Computed values

DFT (r2SCAN) predicts that WNb3 in P4/mmm has a directionally averaged resistivity–mean free path product of 5.102 10⁻¹⁶ Ω m², an in-plane ρλ product of 4.961 10⁻¹⁶ Ω m², a ρ0λ along c of 5.411 10⁻¹⁶ Ω m², a VRH Poisson's ratio of 0.421, a longitudinal sound speed in the polycrystalline material of 4.737 km s⁻¹ and a shear sound speed (polycrystalline) of 1.746 km s⁻¹. DFT-PBEsol gives defect chalcopyrite zinc aluminum telluride a unit-cell edge length a of 5.966 Å, a c-axis length of 11.79 Å, a mass density of 4.986 g/cc, a ⟨dNN⟩ of 2.638 Å and an average bond length from Al to its 4 closest atoms of 2.637 Å. As measured, ZnAl2Te4 (I-4) has a = 5.904, c = 12.05 Å (defect chalcopyrite, 298 K, structure uncertain) and a density of 4.95 g/cm³ (defect chalcopyrite, structure uncertain). DFT-PBEsol predicts that chalcopyrite copper gallium ditelluride in I-42d has an elastic tensor component C13 of 44.55 GPa, an elastic tensor component C33 of 78.39 GPa, an elastic tensor component C44 of 35.50 GPa, a VRH Poisson's ratio of 0.295, a longitudinal sound speed in the polycrystalline material of 3.902 km s⁻¹ and a shear sound speed (polycrystalline) of 2.102 km s⁻¹. Experiment gives it a longitudinal speed of sound of 3.817 km/s and a transverse speed of sound of 2.072 km/s. PET-OMat-S (machine-learned potential) predicts that C1 Mo1 W1 in P3m1 has a G_VRH of 139.3 GPa, an isotropic Young's modulus in the Voigt–Reuss–Hill (VRH) scheme of 358.2 GPa, an elastic tensor component C11 of 465.2 GPa, an elastic tensor component C12 of 148.5 GPa, an elastic tensor component C13 of 198.6 GPa and an elastic tensor component C33 of 493.8 GPa. DFT-PBEsol predicts that Al2 C2 Ti1 W3 in P3m1 (remark: without LO-TO splitting) has a highest-frequency Γ mode without LO–TO splitting of 711 1/cm. DFT-PBEsol predicts that Ge1 Hf2 in I4/mcm (+1.5% biaxial strain parallel to (001), zero out-of-plane strain) has a ρ0λ along c of 10.34 10⁻¹⁶ Ω m², an E(ε) − E(0) of 8.899 meV/atom and a ⟨σ∥⟩ (tension positive) of 4.826 GPa. DFT-PBE predicts that antifluorite disodium telluride has a mean atomic volume of 32.7 Å^3/atom. As measured, Na2Te (Fm-3m) has a volume of 32.60 Å³/atom (diffraction). DFT (r2SCAN) predicts that zinc-blende CdSe in F-43m (at 1.5 GPa) has a computed band gap of 1.08 eV. As measured, CdSe (zincblende, F-43m) at ambient pressure has a band gap of 1.67 eV. DFT-PBEsol predicts that Al2 In1 N3 in P3m1 has a G_VRH of 84.97 GPa, an isotropic Young's modulus in the Voigt–Reuss–Hill (VRH) scheme of 219.2 GPa, an elastic tensor component C11 of 307.6 GPa, an elastic tensor component C12 of 107.9 GPa and an elastic tensor component C13 of 88.65 GPa. DFT (r2SCAN) gives B1 P1 Se4 in I-4 a me* of 0.85 mₑ. DFT-PBEsol gives Be1 Li1 Sb1 in P4/nmm (remark: doubtful) a me* of 0.65 mₑ. hybrid DFT (HSE06) gives cubic BaCl2 in Fm-3m (at 2 GPa) a computed band gap of 6.95 eV.